Simulation summary

- Mg₂PbZrO₆ (space group Fm3̄m, No. 225): MACE-MPA-0 (machine-learned potential) lowest zone-center optical phonon frequency (negative if imaginary) -297.2 cm⁻¹
- WMoS₂Se₂ (space group Pm, No. 6), uniaxial [100] strain of +4.5%, laterally clamped: SevenNet-l3i5+D3(BJ) (machine-learned potential) strain energy per atom 18.47 meV per atom, longitudinal stress in uniaxial tension (+) or compression (−) 6.984 GPa
- TaWTe₄, two-dimensional (2D) nanosheet, in-plane εxx = εyy = +1%: LDA+SOC work function φ 5.09 eV
- TaNbFe₄In₂ (space group R3̄m, No. 166): MACE-MPA-0 (machine-learned potential) lowest zone-center optical phonon frequency (negative if imaginary) 110.5 cm⁻¹
- CdCoO2 (space group Pmmm): SCAN magnetic moment 0.00 μ_B/atom
- Ga₂NP (space group R3m, No. 160), pressure: 12 GPa: BLYP atomic volume 15.4 Å³ per atom
- Li₂ZrTeO₆ (space group R3, No. 146), (0001) plane strained biaxially by +1.6%: LDA+SOC atomic volume 10.6 Å³ per atom [expt.: unstrained Li2ZrTeO6 (R3): volume = 10.70 Å³/atom (diffraction)]
- LuCuSn (space group P63mc), +1.6% biaxial strain in the (10-10) plane: PBEsol atomic volume 20.3 Å³ per atom
- Co₂ZrSi₂ (space group I4/mmm, No. 139), +3% axial strain in the [001] direction: PBEsol cell length a 3.680 Å, c-axis length 9.896 Å, mass density 6.572 g/cm3, mean nearest-neighbor separation 2.364 Å, shortest bond length from Zr to its first coordination sphere 2.865 Å, maximum distance from Zr to its first-shell neighbors 3.083 Å
- SiTeO4 (space group Cmmm): PBE theoretical band gap 0.32 eV
- Ba₃HfTi₂O₉ (space group Cmm2, No. 35): MACE-MPA-0 (machine-learned potential) heat of formation -3.33 eV atom⁻¹
- Ga₄TeSeS₂ (space group P3m1, No. 156): PBE+D3(BJ) heat of formation -0.54 eV atom⁻¹
- Cd₄S₂SeTe (space group R3m, No. 160), (0001) plane strained biaxially by +1%: PET-OMat-S (machine-learned potential) atomic volume 29.8 Å³ per atom
- SrAl₂ZrO₆ (space group I4̄2m, No. 121): PBE0@PBE theoretical band gap 5.43 eV
- Pb₃SSeTe (space group P3m1, No. 156): LDA (remark: doubtful) hole eff. mass (directional harmonic avg.) 0.124 m_e
- Ga4C (space group R-3m): r²SCAN heat of formation 0.25 eV atom⁻¹